Q: What does DFT-r2SCAN give for NbMo3 in Cmmm (uniaxial strain ε = +1% along [010])?
A: The theoretical bandgap is 0.00 eV.

Task: estimate the DFT (LDA) result for CdSnGe2O7 in C2.
Answer: formation enthalpy -1.77 eV/atom

Task: estimate the DFT-PBEsol result for SiO2 in P3_121 (biaxially strained by +1.2% in the (0001) plane).
Answer: average volume per atom 13.1 Å³/atom
Experiment gives unstrained SiO2 (P3221) a volume of 12.54 Å³/atom (diffraction).

Task: estimate the optB86b-vdW result for GeSi5C6 in P3m1 (lattice parameters set to SnSi5C6 values).
Answer: theoretical bandgap 1.82 eV

Q: What does DFT-PBE give for PtNiCu2Al4 in Pmm2 (+2.25% shear, axes [001] and [010])?
A: The D(E) averaged from about 0.2 eV below to about 0.2 eV above EF is 0.247 states/eV per atom and the E_strained − E_unstrained is 0.387 meV per atom.

Task: estimate the DFT-PBE result for In2GaSb3 in Cm.
Answer: ⟨dNN⟩ (Sb site, 4-fold coordination) 2.815 Å

Q: What does DFT-PBE give for KSbSe2 in P2/c ((100) plane strained biaxially by -4.5%, remaining dimensions unchanged)?
A: The average nearest-neighbor distance is 2.747 Å, the min. Sb–1NN distance is 2.598 Å and the maximum first-shell Sb–neighbour separation r_max is 2.890 Å.

Task: estimate the DFT-PBE result for ReO3-type WO3 (uniaxial strain ε = -0.5% along [110]).
Answer: average volume per atom 13.8 Å³/atom
In the lab, unstrained WO3 (P21/c) shows a volume of 13.24 Å³/atom (diffraction).

Task: estimate the PET-OMat-S (machine-learned potential) result for AlGaAs2 in Cm.
Answer: average volume per atom 23.7 Å³/atom

Task: estimate the DFT-PBE result for ZrTi3O8 in C222 (biaxially strained by +2.4% in the (010) plane) (remark: doubtful).
Answer: mh* (harmonic average over directions) 2.224 m_e

Q: What does optB88-vdW give for Li2TaNbO6 in R-3 (remark: doubtful: it includes the strain energy of another functional's geometry)?
A: The formation enthalpy is -3.05 eV/atom.

Task: estimate the DFT-PBE result for CeRhIn5 in P4/mmm (-3.6% biaxial strain in the (001) plane, other dimensions held).
Answer: average nearest-neighbor distance 2.863 Å, min. In–1NN distance 2.723 Å and maximum first-shell In–neighbour separation r_max 3.222 Å

Q: What does rigid-ion Morse (force field) give for Ba2TiO4 in I4/mmm?
A: The average volume per atom is 15.3 Å³/atom.
Experimentally, Ba2TiO4 (P21/c) has a volume of 17.65 Å³/atom (diffraction).

Q: What does DFT-PBEsol give for GaMgInO4 in R3m?
A: The theoretical bandgap is 2.07 eV.

Q: What does DFT-r2SCAN give for TaNb3O8 in Pmmm (biaxially strained by +1.5% in the (001) plane)?
A: The D(E) averaged from about 0.4 eV below to about 0.4 eV above EF is 0.460 states/eV per atom and the avg. in-plane stress (+ = tension) is 8.141 GPa.

Q: What does DFT-PBE give for CsBiNb2O7 in P4/mmm?
A: The formation enthalpy is -2.26 eV/atom.